compound; space group; theory; V/N [Å³ per atom]; observed
wurtzite MgTe; P63mc; PBE; 34.5; volume 33.00 Å³/atom (diffraction)